{"compound": "KGaB2O5", "space_group": "C2", "method": "HSE06", "calculated minimum direct band gap [eV]": 6.29, "crystallographic density D_x [g/cm³]": 2.70, "energy relative to competing phases [meV per atom]": 18}
{"compound": "Ba3Al2O5Cl2", "space_group": "I4/mmm", "method": "DD-r2SCANH with spin-orbit coupling", "DD-r²SCANH E_g(min. direct) − E_g(fundamental) [eV]": 0.54}
{"compound": "TmRhSn", "space_group": "P-62m", "method": "PBE", "remark": "4f moments left out", "magnetic moment [μB/atom]": 0.00}
{"compound": "cubic perovskite BaSiO3", "space_group": "Pm-3m", "method": "PBE0", "V/N [Å3/atom]": 10.8}
{"compound": "D024 HfPd3", "space_group": "P63/mmc", "expt.": "formation enthalpy = -354 kJ/mol", "method": "r²SCAN", "formation energy per atom [eV per atom]": -0.88}
{"compound": "Tl2PtI5Cl", "space_group": "P21", "method": "HSE06", "calculated minimum direct band gap [eV]": 1.48}
{"compound": "BeAl2O4", "space_group": "I-42d", "expt.": "BeAl2O4 (chrysoberyl, Pnma): density = 3.72 g/cm³ (yellow gem)", "method": "r²SCAN", "crystallographic density D_x [g/cm³]": 3.23, "cohesive energy of the solid [eV per atom]": 6.33}
{"compound": "TiCrGe", "space_group": "P-62m", "method": "r²SCAN", "magnetic moment [μB/atom]": 0.58}
{"compound": "Lu4Ta3Os9", "space_group": "Pm-3m", "method": "r²SCAN", "V/N [Å3/atom]": 16.8}
{"compound": "RbVCl3", "space_group": "P63/mmc", "method": "PBE+U", "crystallographic density D_x [g/cm³]": 2.90}
{"compound": "ThN2", "space_group": "C2/c", "method": "r²SCAN", "formation energy per atom [eV per atom]": -1.27}
{"compound": "ZrF4", "space_group": "I41/amd", "system": "without spin polarization", "expt.": "ZrF4 (P42/m): volume = 12.04 Å³/atom (293 K, diffraction)", "method": "r²SCAN", "V/N [Å3/atom]": 12.1}